Calculated properties

FeGa2Zr6 in P-62m by r²SCAN → formation energy -0.35 eV per atom
ReMnB4 in P-6m2 by GGA-PBE → formation energy -0.38 eV per atom
Ga2Ge4Mn6Nb in P6/mmm by r²SCAN → formation energy -0.19 eV per atom
AgF2 in P4_2/mnm by r²SCAN → formation energy -1.29 eV per atom [lab value: AgF2 (Pbca): formation enthalpy = -360.1 kJ/mol (at 298 K, from a thermochemical table)]
Ce2In4SnBi in I4/mmm by r²SCAN → formation energy -0.57 eV per atom
Ba4Bi2CaGa in I4/mcm, NM calculation by r²SCAN → formation energy -0.88 eV per atom
Sr3H5 in P63/mcm, no spin by r²SCAN → formation energy -0.54 eV per atom
FeLu2Mn3 in C2/m by GGA-PBE → formation energy -0.03 eV per atom
BCoTa in Pnma, NM calculation by r²SCAN → formation energy -0.57 eV per atom
I2OSr2 in Ibam by GGA-PBE → formation energy -2.16 eV per atom
Mn4NaP3 in I4mm by r²SCAN → formation energy -0.56 eV per atom
Ca2Ir6Pt3B6 in P6/mmm by r²SCAN → formation energy -0.52 eV per atom
MnO in R-3m by r2SCAN+U → formation energy -1.93 eV per atom [lab value: MnO (manganosite, Fm-3m): formation enthalpy = -385.22 kJ/mol (298 K, calorimetry)]
Ba2Co2O5 in I4/mmm by r²SCAN → formation energy -1.94 eV per atom
ClLa3S3 in R3c by r²SCAN → formation energy -2.40 eV per atom
Na4S8Sn3 in C2/c by r²SCAN → formation energy -0.90 eV per atom